First-principles data

Within DFT-LDA, pyrite-type AlHO2 (uniaxially strained by +1.6% along [001]) is found to have a theoretical smallest valence-to-conduction band gap at the same k-point of 5.318 eV. Within HSE06@PBE, PbZnNCl (space group P3m1) (+3% biaxial strain in the (0001) plane) is found to have a theoretical smallest valence-to-conduction band gap at the same k-point of 2.694 eV. When unstrained In2O3 (Ia-3) is measured, the optical gap is 3.7 eV. Within r2SCAN meta-GGA, indium oxide (space group No. 61) ([100], [001] shear strain component = +2.25%) is found to have a theoretical smallest valence-to-conduction band gap at the same k-point of 1.696 eV. Measurements on TiO2 (anatase, I41/amd) at ambient pressure find a smallest direct gap of 3.98 eV (experiment quoted from earlier work). Within PBE0, titanium dioxide (space group No. 227) (at p = 4.5 GPa) is found to have a theoretical smallest valence-to-conduction band gap at the same k-point of 5.805 eV. K2PtC2 (space group P-3m1) (+5.4% shear strain between [11-20] and [1-100]) was studied in HSE06@PBE, where its theoretical smallest valence-to-conduction band gap at the same k-point equals 1.629 eV. Within GW (G0W0 from PBE), Si3Sn (space group No. 115) (biaxial ε∥ = +2%, (110) plane) is found to have a theoretical smallest valence-to-conduction band gap at the same k-point of 0.788 eV. Within DFT (PBEsol), O6Sc3Y (space group No. 146) is found to have a theoretical smallest valence-to-conduction band gap at the same k-point of 4.321 eV. In the lab, unstrained Te (P3221) shows a band gap of 0.33 eV. Within DFT (PBE), trigonal tellurium (space group No. 152) (uniaxially strained by -1.5% along [11-20]) is found to have a theoretical smallest valence-to-conduction band gap at the same k-point of 0.170 eV. Within DFT (PBEsol), NaLaZr2O6 (space group Imm2) (+1.2% biaxial strain in the (001) plane) is found to have a theoretical smallest valence-to-conduction band gap at the same k-point of 3.857 eV. Within PBE0@PBE, GeSi5N8 (space group Pm) (+3.38% shear strain between [001] and [010]) is found to have a theoretical smallest valence-to-conduction band gap at the same k-point of 6.367 eV. As2B4PSb (space group No. 25) was studied in GW (G0W0 from PBE), where its theoretical smallest valence-to-conduction band gap at the same k-point equals 1.326 eV. A free-standing 2D crystal of SeTeW (uniaxially strained by +1% along a shortest lattice vector) was studied in DFT (PBEsol), where its theoretical smallest valence-to-conduction band gap at the same k-point equals 1.392 eV. Li2NbO6Ta (space group No. 146) (biaxial ε∥ = -1.5%, (0001) plane) was studied in HSE06@PBE, where its theoretical smallest valence-to-conduction band gap at the same k-point equals 6.024 eV. As measured, GaN (wurtzite, P63mc) has a band gap of 3.4 eV (optical). 4H-gallium nitride (relaxed from P63mc) was studied in HSE06@PBE, where its theoretical smallest valence-to-conduction band gap at the same k-point equals 2.352 eV. Within HSE06 hybrid DFT, Al2GaSb3 (space group No. 44) is found to have a theoretical smallest valence-to-conduction band gap at the same k-point of 1.680 eV. Within HSEsol, WMoTe4 (space group P-6m2) is found to have a theoretical smallest valence-to-conduction band gap at the same k-point of 1.329 eV. In the lab, InTe (P63/mmc) shows a band gap of 2.1 eV (film, 1 layer, scanning tunnelling spectroscopy). indium monotelluride (space group No. 194) was studied in DFT-LDA (remark: doubtful: the gap is so narrow that the bands may be crossed or inverted), where its theoretical smallest valence-to-conduction band gap at the same k-point equals 0.138 eV. Ga2N3Y (space group No. 15) (same cell size and shape as YSc2N3) was studied in r2SCAN meta-GGA, where its theoretical smallest valence-to-conduction band gap at the same k-point equals 1.228 eV. Within r2SCAN meta-GGA, HfO6SnZn2 (space group No. 14) is found to have a theoretical smallest valence-to-conduction band gap at the same k-point of 3.149 eV. Within RPBE, BCu2KN2 (space group No. 139) (remark: doubtful: the gap is so narrow that the bands may be crossed or inverted) is found to have a theoretical smallest valence-to-conduction band gap at the same k-point of 0.674 eV. Within HSEsol, BN3Sc2 (space group No. 164) is found to have a theoretical smallest valence-to-conduction band gap at the same k-point of 2.751 eV. Within PW91, O6SnTi2 (space group No. 21) is found to have a theoretical smallest valence-to-conduction band gap at the same k-point of 3.631 eV. A free-standing 2D crystal of antimony telluride was studied in DFT-LDA, where its theoretical smallest valence-to-conduction band gap at the same k-point equals 0.907 eV. Within HSE06 hybrid DFT, O6SrZr3 (space group No. 155) (remark: doubtful: the step to a band edge, which was taken from another method's bands, may not hold here) is found to have a theoretical smallest valence-to-conduction band gap at the same k-point of 0.487 eV. Within PBE0@PBE, Hf3N8Si3 (space group No. 6) is found to have a theoretical smallest valence-to-conduction band gap at the same k-point of 3.961 eV. lead titanate (space group No. 160) was studied in GW (G0W0 from PBE), where its theoretical smallest valence-to-conduction band gap at the same k-point equals 3.965 eV. Cu2GePbSe4 (space group No. 82) was studied in r2SCAN meta-GGA (remark: doubtful: the gap is so narrow that the bands may be crossed or inverted), where its theoretical smallest valence-to-conduction band gap at the same k-point equals 0.621 eV. O6Si2Sn (space group No. 21) was studied in RPBE+D3, where its theoretical smallest valence-to-conduction band gap at the same k-point equals 3.471 eV. Experiment gives unstrained ZnSe (F-43m) a band gap of 2.58 eV (298 K). Within DFT (PBE), zinc-blende ZnSe (space group F-43m) (-2% uniaxial strain along [111]) is found to have a theoretical smallest valence-to-conduction band gap at the same k-point of 1.159 eV. Within HSE06@PBE, BiGaO3 (space group No. 161) (under biaxial strain of -2.25% in the (0001) plane, other dimensions fixed) is found to have a theoretical smallest valence-to-conduction band gap at the same k-point of 4.576 eV. Within DFT-LDA, BaSrHfTiO6 (space group F-43m) is found to have a theoretical smallest valence-to-conduction band gap at the same k-point of 2.484 eV. Within WC, AlAs4B4Sb (space group No. 8) ([010], [001] shear strain component = +3%) is found to have a theoretical smallest valence-to-conduction band gap at the same k-point of 0.797 eV.